First-principles data

1. triclinic Zr3CN2 [P-1, No. 2], neutral N self-interstitial (N_i), supercell size: 24 atoms, reference: pure elements: PET-MAD-S 1.6 (machine-learned potential) formation energy 2.22 eV
2. Al16P11SAs4 [Cm]: DFT (r2SCAN) lattice constant a 12.78 Å, lattice constant b 15.59 Å, lattice constant c 9.301 Å
3. MnCoNi2B2 [Fmm2], (110) surface, 3.6 Å film: DFT (PBEsol) (remark: doubtful) spin polarisation near the Fermi level -14.41 %
4. ZB GaAs, (110) surface plane, film thickness 4.1 Å: DFT (r2SCAN) ionization energy 5.52 eV; vs experiment: ionisation energy = 5.47 eV ((110) face)
5. trigonal ordered WS1.5Se0.5 [P3m1, No. 156], I incorporated on the S sublattice (I_S) (site 3 of 3), 1 out of 12: DFT (LDA) (remark: doubtful: it includes the strain energy of another functional's geometry) substitution energy 2.30 eV
6. monoclinic tantalum niobium oxide TaNbO5 [Pm, No. 6], neutral O-site vacancy (V_O) (next to 2 Nb), supercell size: 28 atoms, reference: pure elements: DFT (LDA) formation energy 5.36 eV
7. monoclinic ordered Hf0.125Ti0.875Si [Pm, No. 6]: DFT (PBEsol) density of states within about 0.4 eV of the Fermi level 0.388 states/eV per atom
8. trigonal In4B4N4As3P [P3m1, No. 156]: DFT (PBEsol) energy of mixing from InBNP and InBNAs in the P3m1 structure -0.103 meV/atom
9. AlSb [F-43m], (110) surface, 13.1 Å film: DFT (PBEsol) ionization energy 4.87 eV; vs experiment: ionisation energy = 5.22 eV ((110) face)
10. alpha-Cs3Sb2Cl9 [P321, No. 150], Te incorporated on the Cl sublattice (Te_Cl) (5-fold site), 1 out of 18: DFT (PBEsol) lattice constant a 7.701 Å, lattice constant c 9.226 Å, mean distance from the doped site to its 2 nearest neighbours 2.862 Å, change in volume per atom 3.062 %
11. trigonal strontium aluminum silicide SrAl2Si2 [P-3m1, No. 164], (11-20) surface plane, film thickness 6.3 Å: DFT (PBEsol) surface energy 0.95 J/m2
12. YScInN3 [Imm2], Ge substituting for In, 1 in 5: PET-OMat-S (machine-learned potential) substitution energy 0.68 eV